First-principles data

TaBi (P4/nmm)
functional: DFT (PBE)
cell volume per atom: 26.0 Å3/atom

MnNiSi (Pnma)
functional: r²SCAN+rVV10
cell volume per atom: 11.9 Å3/atom

vacancy-ordered double perovskite Rb2TeBr6
functional: AFQMC on cohesion (against r²SCAN+rVV10)
AFQMC correction to E_coh: -0.08 eV/atom

Cr2VO5 (Cc, no. 9)
functional: r²SCAN+U
maximum on-site magnetic moment: 2.44 μB

natisite-type Li2VSiO5
functional: r²SCAN+U
remark: the magnetic order is undecided
maximum on-site magnetic moment: 0.71 μB
Js: 0.00 T
energy of the lowest non-ferromagnetic order relative to the ferromagnetic state: 0.0 meV per magnetic atom
measured: ordered moment 0.55 μB (powder, for V, 1.5 K, polarised neutron diffraction)

Au2S (Pn-3m, no. 224)
functional: HSE06+D3
cell volume per atom: 23.9 Å3/atom
measured: volume 21.09 Å³/atom (diffraction)

RbKPd (F-43m, no. 216)
functional: hybrid DFT (HSE06)
computed minimum direct energy gap: 1.09 eV

NiMn2Se4 (Fd-3m, no. 227)
functional: DFT (r2SCAN)
net magnetic moment μ: 0.86 μB per atom

KLiTe (P63/mmc)
functional: DFT (PBE)
density: 3.02 g/cc
signed distance to the hull of all other phases (positive above): 41 meV per atom
E_coh: 2.68 eV/atom

NaCl-type TbS
functional: DFT (PBE)
remark: 4f moments left out
net magnetic moment μ: 0.00 μB per atom

SrY2O4 (Cmcm)
functional: hybrid DFT (HSE06)
computed electronic band gap: 4.70 eV
measured: SrY2O4 (Pnma): band gap 6.1 eV (vacuum-ultraviolet reflectance)

NaHoF4 (P3, no. 143)
functional: r²SCAN+rVV10
cell volume per atom: 11.6 Å3/atom

BaHgPb (P3m1, no. 156)
functional: DFT (r2SCAN)
cell volume per atom: 36.2 Å3/atom

NaCuBe2As2 (P-3m1, no. 164)
functional: HSEsol
computed electronic band gap: 1.18 eV

Sc2Pt2In (P4/mbm)
functional: DFT (r2SCAN)
density: 10.38 g/cc
signed distance to the hull of all other phases (positive above): -4 meV per atom
E_coh: 5.51 eV/atom
N(EF): 0.51 per eV per atom

delta-LiV2O5
functional: DFT (r2SCAN)
density: 3.16 g/cc
signed distance to the hull of all other phases (positive above): 37 meV per atom
E_coh: 5.70 eV/atom

Ba2BiCoO6 (C2, no. 5)
functional: r²SCAN+U
cell volume per atom: 15.0 Å3/atom

Nb2B3 (Cmcm, no. 63)
functional: DFT (PBE)
density: 7.15 g/cc
signed distance to the hull of all other phases (positive above): -7 meV per atom
E_coh: 7.33 eV/atom
N(EF): 0.28 per eV per atom

SbF3 (R-3, no. 148)
functional: HSE06+D3
computed minimum direct energy gap: 6.58 eV
density: 4.33 g/cc
signed distance to the hull of all other phases (positive above): 49 meV per atom
measured: SbF3 (orthorhombic, Ama2): density 4.38 g/cm³ (298 K)

K3CuO2 (I4/mmm, no. 139)
functional: DFT (r2SCAN)
net magnetic moment μ: 0.00 μB per atom

double perovskite La2MgTiO6, start: r²SCAN
functional: G0W0@r²SCAN
offset of the smallest direct gap above the band gap in G0W0 starting from r2SCAN: 0.00 eV

Rb5LiC36F6 (Pm)
functional: r²SCAN+rVV10
net magnetic moment μ: 0.00 μB per atom

Rb2Pb2S3 (C2/c, no. 15)
functional: hybrid DFT (HSE06)
computed minimum direct energy gap: 2.66 eV

ScFeAs (Pnma, no. 62)
functional: DFT (r2SCAN)
cell volume per atom: 15.9 Å3/atom